Calculated properties

[revPBE] tetragonal AgGaS2, (110) face, slab thickness = 8.0 Å: theoretical band gap = 1.8 eV [experimental value: bulk AgGaS2 (I-42d): band gap 2.73 eV (direct)]
[WC] ordered Si0.625Ge0.375 (No. 215): theoretical band gap = 0.4 eV
[PBE] ordered Hf0.2Ti0.8N (No. 71), (001) face, slab thickness = 15.1 Å: theoretical band gap = 0.0 eV
[PBE] GeN2Zn (No. 160), (11-20) face, slab thickness = 8.1 Å: theoretical band gap = 0.4 eV [experimental value: bulk GeN2Zn (Pna21): band gap 3.4 eV (photoluminescence)]
[LDA] In2S3 (R-3), (11-20) surface, 6.5 Å film: theoretical band gap = 1.6 eV [experimental value: bulk In2S3 (I41/amd): band gap 2.12 eV (powder, optical characterisation)]
[HSE06@PBE] ilmenite-type LiNbO3 (No. 148), (10-11) face, slab thickness = 8.7 Å: theoretical band gap = 5.5 eV [experimental value: bulk LiNbO3 (R3c): optical gap 3.85 eV (optical absorption)]
[HSE06@PBE] Sb2SeTe2 (No. 160): theoretical band gap = 0.2 eV [experimental value: Sb2SeTe2 (alloy, R-3m): band gap 0.38 eV (4.2 K, infrared transmission)]
[HSE06] C3Ge (No. 115): theoretical band gap = 2.2 eV
[HSE06@PBE] alpha-cristobalite GeO2 (No. 92), (001) face, slab thickness = 5.4 Å: theoretical band gap = 3.8 eV [experimental value: bulk GeO2 (rutile, P42/mnm): band gap 4.68 eV]
[HSE06@PBE] LaNb2O8Y (No. 5): theoretical band gap = 5.5 eV
[B3LYP] Zr2GeSiO8 (I-4): theoretical band gap = 6.2 eV
[HSE06@PBE] zincblende AlAs (No. 216), (110) face, slab thickness = 8.1 Å: theoretical band gap = 1.8 eV [experimental value: bulk AlAs (F-43m): band gap 2.16 eV (approximate)]
[PBE] MgN2Sn (No. 156), (11-20) face, slab thickness = 6.9 Å: theoretical band gap = 0.4 eV [experimental value: bulk MgN2Sn (alloy, Fm-3m): band gap 2.3 eV]
[mBJ] CsAu3S2 (P-3m1): theoretical band gap = 3.0 eV
[HSE06@PBE] GaAlSb2 (C2): theoretical band gap = 0.9 eV
[r2SCAN] BeCo2Ti (No. 225), (110) face, slab thickness = 3.9 Å: theoretical band gap = 0.0 eV